DFT results

orthorhombic CaYCuSe3 [Cmcm]; GGA-PBEsol; electron effective mass m* 0.81 m0
Au2Al [Cmc21]; GGA-PBEsol; electron-phonon mass enhancement parameter λ 0.430; conduction-electron mean free path at 300 K 10.39 nm
tetragonal LaAuO [P4/nmm]; MS0; atomic volume 20.4 Å³/atom
Nb2PdSi2 [Immm]; HSE; K_0 212 GPa
Ba3P2Se8 [R-3m]; WC; calculated VBM–CBM gap 0.44 eV
tetragonal TiIn3 [I4/mmm]; PET-OMAD-S (machine-learned potential) (remark: without LO-TO splitting); highest optical phonon frequency at Γ 192 cm⁻¹
2H-WSe2, +1.5% uniaxial strain along [11-20]; r²SCAN+D3(BJ); strain energy 2.619 meV/atom; axial stress under uniaxial loading (tensile positive) 2.729 GPa
ZrIrBi [F-43m]; HSE; calculated minimum vertical band gap 0.929 eV
tetragonal GaAs [P42/mnm]; HSE; calculated minimum vertical band gap 1.403 eV; vs measured: GaAs (cubic, F-43m): band gap = 1.42 eV (direct)
orthorhombic Sr2Mg2PdPtSi4 [C222]; rVV10; average DOS within approximately ±0.2 eV of the Fermi level 0.332 states/eV per atom
Nb2AuC [R-3m]; r²SCAN+D3(BJ)-ATM+SOC; formation enthalpy -0.51 eV atom⁻¹
In2GaAsSb2 [P3m1], +1.5% biaxial strain in the (0001) plane; r²SCAN; atomic volume 31.5 Å³/atom
cubic SrBrCl [F-43m]; HSE; calculated VBM–CBM gap 5.79 eV
MoRh2Zn [Pmmm]; HSE; S-wave velocity of the polycrystalline material 3.139 km/s; elastic Debye temperature θ_D 433.6 K
hexagonal Pd2AuZn6 [P-62m]; MACE-MPA-0 (machine-learned potential); single-crystal elastic constant C44 19.00 GPa; polycrystalline Poisson's ratio ν (Hill average) 0.397; longitudinal sound speed in the polycrystalline material 3.680 km/s; S-wave velocity of the polycrystalline material 1.524 km/s; elastic Debye temperature θ_D 206.4 K
In5Ga2N3As4 [R3m]; HSE; average DOS within approximately ±0.4 eV of the Fermi level 0.088 states/eV per atom
tetragonal ordered ZnS0.8Te0.2 [I-4m2]; GGA-PBEsol; formation enthalpy -0.69 eV atom⁻¹
orthorhombic Rh4AgLi [Pmmm], +1.2% shear strain between [010] and [001]; r²SCAN (remark: without LO-TO splitting); highest optical phonon frequency at Γ 525 cm⁻¹
orthorhombic ordered WTa0.5Nb0.5C2 [Pmmm]; HSE; atomic volume 10.6 Å³/atom
orthorhombic Cs2KMoBr3F3 [Fmm2]; DFT-LDA; maximum spin magnetic moment on a single atom 1.542 μB
tetragonal YBiO2I2 [P4mm]; rVV10; wavenumber of the lowest-lying optical phonon at the Brillouin zone centre (negative if imaginary) 48.14 cm⁻¹
trigonal HfMoCN [P31m]; DFT-LDA; average DOS within approximately ±0.4 eV of the Fermi level 0.434 states/eV per atom
orthorhombic ordered Ge0.25Sn0.75Te0.75Se0.25 [Amm2]; HISS; calculated VBM–CBM gap 0.36 eV
monoclinic Lu2O3 [C2/m]; r²SCAN+D4; mean electronic dielectric constant ε_∞ 4.155; n_avg (long-wavelength limit, mean over directions) 2.038; vs measured: Lu2O3 (Ia-3): electronic permittivity = 4, refractive index = 1.9349 (single crystal, at 589.3 nm, small-prism refractometry)
In2GaAlP4 [P3m1], at 6 GPa; GAM (remark: without LO-TO splitting); highest optical phonon frequency at Γ 468 cm⁻¹
rhombohedral CsBrCl2 [R-3m]; RPA@r²SCAN; formation enthalpy -1.30 eV atom⁻¹
RbAlC2O6 [R-3]; GGA-PBEsol; low-frequency dielectric constant 6.2
In2S3 [C2/m]; PET-OMAD-S (machine-learned potential) (remark: without LO-TO splitting); highest optical phonon frequency at Γ 302 cm⁻¹; vs measured: In2S3 (tetragonal defect spinel, I41/amd): highest zone-centre phonon = 367 cm⁻¹ (Raman scattering)
monoclinic Ca2LaBiO6 [C2/m], on the lattice of Ca2LaNbO6; HISS; calculated minimum vertical band gap 4.452 eV
tetragonal Rb2TeCl4I2 [I4/mmm], at 4.5 GPa; r²SCAN+D3(BJ)-ATM; calculated VBM–CBM gap 1.33 eV
CdZn3S3Se [Pmm2]; SevenNet-l3i5+D3(BJ) (machine-learned potential); formation enthalpy -0.77 eV atom⁻¹
hexagonal Y3Sc3PtSi2 [P-62m]; DFT-LDA (remark: doubtful: it includes the strain energy of another functional's geometry); formation enthalpy -0.78 eV atom⁻¹